First-principles data

We ran r²SCAN on Li₂MgGeO₄ (space group Pc) and found that its mean atomic volume is 10.8 A^3/atom.
When ordered MgTe₀.₇₅S₀.₂₅ (space group Pmm2) is calculated with HSE, the calculated band-gap energy is 2.64 eV.
When Zn₃MnS₄ (space group P3m1) is calculated with r²SCAN, the maximum local magnetic moment is 4.10 μB, the magnetization is 0.00 T and the energy change from FM to the most stable non-FM ordering is -135 meV per magnetic atom.
When Cs2SiO2(OH)2 (space group C2/c) is calculated with r²SCAN, the ΔEf is -2.05 eV atom⁻¹.
We ran r²SCAN on Y₃Au₄Zn₂(140) (space group Amm2) and found that its surface energy γ is 1.18 J/m2.
When Hf₂MoIn (space group Fm3̄m) is calculated with r²SCAN, the mean atomic volume is 19.7 A^3/atom.
When Ti₈AlC₄ (space group I4/m) is calculated with r2SCAN+DMFT at 600 K with a fixed double counting, the magnetic-ion share of the DMFT DOS at the gap edge where that share is smaller (0 if gapless or if a wide band sets the gap) is 0.00 %.
Experimentally, MgSnN2 (alloy, Fm-3m) has a band gap of 2.3 eV. We ran HSE on beta-NaFeO2-type MgSnN₂ and found that its calculated minimum direct band gap is 2.27 eV.
When MnGaSi (space group I4/mmm) is calculated with r²SCAN, the net spin moment is 0.00 Bohr magnetons per atom.
When TcAl(101) (space group P4/mmm) is calculated with r²SCAN, the work function φ is 4.41 eV.
We ran r²SCAN on Heusler ScPd₂Al (space group Fm3̄m) (no spin) and found that its mean atomic volume is 16.1 A^3/atom.
We ran r²SCAN on ordered MgSe₀.₈S₀.₂(120) (space group I4̄) and found that its ionization potential (IP) is 6.37 eV.